First-principles data

1T-SnSSe, +1% biaxial strain in the (0001) plane by PW91 -> calculated E_g^dir 0.939 eV
HfNCl [R-3m], +2.4% biaxial strain in the (0001) plane, other dimensions held by PBE+D3(BJ) -> calculated E_g^dir 2.352 eV; vs measured: unstrained HfNCl (R-3m): smallest direct gap 4.0 eV (powder, optical spectroscopy)
Ge4SSeTe2 [Pm], +3.38% shear strain between [100] and [010] by B3LYP -> calculated E_g^dir 1.446 eV
BiLiCl6 [R-3], +1% uniaxial strain along [0001] by HSE06+D3(BJ) -> calculated E_g^dir 1.806 eV
Y3Sc2InN6 [P2/m] by HSEsol -> calculated E_g^dir 1.495 eV
Ge2Bi2Te5 [R3m], +1.5% biaxial strain in the (0001) plane by PBE0 (remark: doubtful: the step to a band edge, which was taken from another method's bands, may not hold here) -> calculated E_g^dir 0.783 eV
Al2GaIn3N6 [Cm], -2.4% biaxial strain in the (001) plane by HSE06@PBE -> calculated E_g^dir 1.985 eV
ZnMgO2 [P3m1] by r2SCAN -> calculated E_g^dir 2.133 eV; vs measured: ZnMgO2 (alloy, P63mc): band gap 4.5 eV (film)